| Formula | Symmetry | Case | Method | Result | experiment |
|---|---|---|---|---|---|
| B2 RuAl | Pm-3m | +1% uniaxial strain along [111] | DFT (PBE) | lattice parameter a 3.008 angstrom; mass per unit volume 7.813 g cm⁻³; ⟨d_NN⟩ 2.598 angstrom; minimum first-shell distance around Ru 2.598 angstrom; distance from Ru to its farthest first-shell neighbor 2.627 angstrom; average transverse strain -0.245 % | unstrained RuAl (Pm-3m): a = 2.992 Å (diffraction); unstrained RuAl (CsCl type (B2), Pm-3m): density 7.87 g/cm³ (theoretical density) |
| CsRbAgAsCl6 | F-43m | - | r2SCAN meta-GGA | mass per unit volume 3.656 g cm⁻³; ⟨d_NN⟩ 2.754 angstrom; lattice parameter a 10.37 angstrom; mean distance between the arsenic site and the 6 closest atoms 2.504 angstrom | - |
| BaSr2Ge3O9 | P4/mmm | (110) in-plane biaxial strain of +3% | r2SCAN+D3(BJ) | D(E) averaged from about 0.4 eV below to about 0.4 eV above E_F 0.164 states/eV per atom | - |
| ordered InP0.2As0.8 | I-4m2 | (001) in-plane biaxial strain of +3% | DFT (PBE) | strain component in the direction normal to (001) -3.259 % | - |
| CdSc2Si2O8 | P-3c1 | - | MACE-MPA-0 (machine-learned potential) | cell volume per atom 14.7 Å^3/atom | - |
| MgSn3 | P6_3/mmc | - | r2SCAN+SOC | electronic density of states at the Fermi level N(E_F) 0.545 states/eV per atom | - |
| Ga3P2As | I-4m2 | - | GFN1-xTB (tight binding) | arithmetic mean of the Voigt and Reuss shear moduli 34.25 GPa; E_Hill 87.45 GPa; elastic constant C11 116.5 GPa; elastic constant C12 30.50 GPa; elastic constant C13 48.77 GPa; elastic constant C33 98.29 GPa | - |
| Li3Mg2Bi2 | C2/m | - | DFT (PBEsol) | mean distance between the magnesium site and the 5 closest atoms 3.094 angstrom | - |
| ZrSn3S8 | - | sheet, +1.5% in-plane uniaxial strain perpendicular to the shortest lattice vector, other dimensions fixed | r2SCAN meta-GGA | IP 6.96 eV | - |
| Ag3AuCu2Sn2 | Amm2 | -0.75% biaxial strain in the (001) plane | PET-OMat-S (machine-learned potential) | E_strain 0.544 meV/atom; direction-averaged in-plane stress σ_ip (positive for tension) -0.638 GPa | - |
| ordered Mg0.5Zn0.5Cl2 | Cmmm | - | DFT (PBE) | mass per unit volume 2.874 g cm⁻³; ⟨d_NN⟩ 2.457 angstrom; lattice parameter a 8.529 angstrom; b-axis length 8.586 angstrom; lattice parameter c 3.652 angstrom; mean distance between the chlorine site and the 3 closest atoms 2.516 angstrom | - |
| CsYOS | Pmm2 | - | DFT (PBE) | cell volume per atom 30.6 Å^3/atom | - |